Computed values

NaCuCl2 (space group P3m1)
functional: PBEsol0
theoretical smallest direct gap: 3.450 eV

anti-CdCl2-type cesium oxide
functional: HSE06@PBE
theoretical smallest direct gap: 2.885 eV
experiment: smallest direct gap = 2.2 eV (powder, 4.2 K, optical absorption)

ordered Zn0.25Cd0.75Se (space group P-43m)
functional: HSE06
theoretical smallest direct gap: 1.621 eV

LaLuAl2O6 (space group I-42m), +3.6% uniaxial strain along [001], other dimensions held
functional: HSE06@PBE
theoretical smallest direct gap: 5.340 eV

germanium telluride (space group P63/mmc), on the lattice of SnTe
functional: HSE06@PBE
theoretical smallest direct gap: 1.093 eV

PtSTe (space group F-43m)
functional: HSE06@PBE
theoretical smallest direct gap: 1.279 eV

ordered AlP0.5Sb0.5 (space group R3m), at 8 GPa
functional: GW (G0W0@PBE)
theoretical smallest direct gap: 1.502 eV

Sr2CaTi2O7 (space group I4mm), +1.5% biaxial strain in the (100) plane
functional: PBE
theoretical smallest direct gap: 2.147 eV

Ge3N4 (space group P31c)
functional: HSE06@PBE
theoretical smallest direct gap: 3.399 eV

ordered SnS0.4Se0.2Te0.4 (space group I4mm)
functional: LDA
theoretical smallest direct gap: 0.322 eV

Sb2STe2 (space group R3m)
functional: HSE06@PBE
theoretical smallest direct gap: 0.643 eV

TaVO5 (space group I4mm), at 6 GPa
functional: PBE
theoretical smallest direct gap: 0.221 eV

hafnium silicate (space group I-4m2)
functional: GW (G0W0@PBE)
theoretical smallest direct gap: 6.203 eV

Hf2SnO6 (space group P-3m1)
functional: PBE
theoretical smallest direct gap: 3.049 eV

Cs3K2Cl5 (space group P4/mmm), on the lattice of Cs3Rb2Cl5
functional: HSE06@PBE
theoretical smallest direct gap: 6.009 eV

2H-tungsten disulfide (space group P63/mmc)
functional: rev-vdW-DF2
theoretical smallest direct gap: 1.802 eV
experiment: smallest direct gap = 1.98 eV (300 K, A exciton transition energy, exciton binding not added)